When Rh10SnGe5 [Pm] (+3% biaxial strain in the (001) plane, other dimensions held) is calculated with r2SCAN, the ⟨dNN⟩ is 2.473 Å, the smallest first-neighbour distance of tin is 2.678 Å and the longest Sn–X distance (X = first-shell neighbor) is 3.308 Å.
We ran r2SCAN on Sn7S5Se2 [C2/m] and found that its ΔHf is -0.4 eV per atom.
We ran RPA@r2SCAN on Nb2CSe2 [P-3m1] and found that its ΔHf is -0.9 eV per atom.
We ran r2SCAN on lanthanum cobalt platinum carbide (La2CoPtC) [P4/mmm] (on the lattice of La2CoAuC) and found that its ⟨dNN⟩ is 2.448 Å and its average of the 22 shortest interatomic distances from the Pt site is 3.729 Å.
We ran LDA on intermetallic Ba2In7Sn [P-4m2] (at 1 GPa) (remark: doubtful) and found that its density of states within about 0.2 eV of the Fermi energy is 0.287 states/eV per atom.
When orthorhombic perovskite lanthanum chromite is calculated with PBEsol (remark: not the ground state), the V/N is 12 A^3/atom. Experiment gives it a volume of 11.77 Å³/atom (diffraction).
When AcMnTeO6 [P312] is calculated with r2SCAN (remark: doubtful: the average over energy may be far from the value at the Fermi level itself, and can even change the other way), the density of states within about 0.4 eV of the Fermi energy is 0.274 states/eV per atom.
When AgHF2 (silver bifluoride) [P63/mmc] (+1.6% biaxial strain in the (0001) plane) is calculated with HSE06, the a-axis length is 3.878 Å, the lattice parameter c is 9.148 Å, the ρ_calc is 4.095 g cm⁻³, the ⟨dNN⟩ is 1.478 Å, the smallest first-neighbour distance of fluorine is 1.131 Å and the longest F–X distance (X = first-shell neighbor) is 1.131 Å.
We ran r2SCAN on cadmium titanium nitride (CdTiN2) [I-42d] and found that its bulk modulus is 151 GPa.
We ran MACE-MPA-0 (machine-learned potential) on cobalt titanium fluoride (CoTiF6) [Fm-3m] (on the lattice of MnTiF6) and found that its modulus of rigidity (Hill average) is 22.20 GPa, its isotropic Young's modulus in the Voigt–Reuss–Hill (VRH) scheme is 58.89 GPa, its C11 is 102.3 GPa, its C12 is 33.55 GPa, its C44 is 16.45 GPa and its Hill-averaged Poisson ratio is 0.326.
When Hf3ZrC2S2 [P-6m2] (P-6m2 order with 20% unlike pairs) is calculated with PET-OMat-S (machine-learned potential), the V/N is 15 A^3/atom.
We ran BEEF-vdW on Hf3NbC3N [Amm2] and found that its density of states within about 0.2 eV of the Fermi energy is 0.279 states/eV per atom.
When zinc tin selenide (Zn3Sn2Se5) [I4/mmm] is calculated with PBEsol, the density of states within about 0.2 eV of the Fermi energy is 0.214 states/eV per atom.
We ran PET-OMat-S (machine-learned potential) on titanium tin carbide (TiSn4C5) [P3m1] and found that its ΔHf is 0.6 eV per atom.
When In2HfBr2I4 [C2/m] (+1.5% biaxial strain in the (100) plane) is calculated with PBEsol, the effective mass of electrons is 0.95 m_e.
We ran PBEsol on silver copper nickel antimonide (Ag3Cu2NiSb2) [R3m] and found that its theoretical E_gap is 0.0 eV.
We ran HSE06+BSE on Si2H2Cl4 [P21/c] and found that its electron–hole binding energy of the lowest direct excitonic state is 1.700 eV, its excitation energy of the lowest-lying bright excitonic state is 4.131 eV and its RI at 589 nm (incl. excitons) is 1.833.
When InGa7Se7S [P3m1] (+2% biaxial strain in the (0001) plane) is calculated with HSE06@PBE, the theoretical Eg^dir is 1.121 eV.
When KInP2S7 [C2] (at 1 GPa) is calculated with MGGAC, the theoretical Eg^dir is 3.074 eV.
We ran SevenNet-0 (machine-learned potential) on half-Heusler ZrNiSn [F-43m] and found that its V/N is 19 A^3/atom. Experimentally, it has a volume of 18.91 Å³/atom (diffraction).
When intermetallic Be4FeSn [F-43m] is calculated with BEEF-vdW, the modulus of rigidity (Hill average) is 90.62 GPa, the isotropic Young's modulus in the Voigt–Reuss–Hill (VRH) scheme is 224.8 GPa, the C11 is 292.0 GPa, the C12 is 70.61 GPa, the C44 is 79.26 GPa and the Hill-averaged Poisson ratio is 0.240.
We ran HSE06 on ordered BaGa0.5Al0.5 [R3m] and found that its theoretical E_gap is 0.0 eV.
We ran PBEsol on Cd2Mg4Se3Te3 [P3m1] and found that its ΔHf is -0.8 eV per atom.
When Mo2Co3Si Laves phase is calculated with r2SCAN (remark: doubtful: two programs disagree under PBEsol), the density of states within about 0.4 eV of the Fermi energy is 1.076 states/eV per atom.
When intermetallic CrCd3 [Pm-3m] is calculated with WC (remark: not the ground state), the softest optical mode frequency at q = 0 (negative if unstable) is 98.00 1/cm.
We ran rigid-ion Morse (force field) on barium copper oxide (BaCu2O2) [I41/amd] (+2% uniaxial strain along [001]) (remark: doubtful: it relaxed to a cell whose proportions differ from the given one's by over 8%) and found that its V/N is 16 A^3/atom. Experiment gives unstrained BaCu2O2 (I41/amd) a volume of 16.48 Å³/atom (diffraction).
When stannite copper zinc germanium selenide (+2% uniaxial strain along [110]) is calculated with PET-OMAD-S (machine-learned potential), the V/N is 22 A^3/atom. In experiments on unstrained Cu2ZnGeSe4 (I-42m), the volume is 21.73 Å³/atom (diffraction).
We ran r2SCAN on intermetallic NbCr5 [Cmmm] (remark: doubtful: a missing or small moment may come from starting with too little spin, or none) and found that its ΔHf is 0.3 eV per atom.
We ran r2SCAN on VPd6In [P4/mmm] (at 5 GPa) and found that its net magnetic moment μ is 0.1 Bohr magnetons per atom.
We ran PBEsol on intermetallic CoNi4 [R-3m] (-1.2% uniaxial strain along [0001]) and found that its a-axis length is 2.453 Å, its lattice parameter c is 29.66 Å, its ρ_calc is 9.469 g cm⁻³, its ⟨dNN⟩ is 2.426 Å, its smallest first-neighbour distance of cobalt is 2.423 Å and its longest Co–X distance (X = first-shell neighbor) is 2.453 Å.
When RuIn2 [P4/mmm] is calculated with PBEsol+DMFT, the highest long-lived on-site d-electron moment in the paramagnetic (PM) phase is 0.093 μ_B, the maximum instantaneous local moment of a d shell is 1.454 μ_B and the QP mass enhancement is 1.138.
When Ce2HfN2S2 [I4/mmm] is calculated with MACE-MPA-0 (machine-learned potential), the V/N is 18 A^3/atom.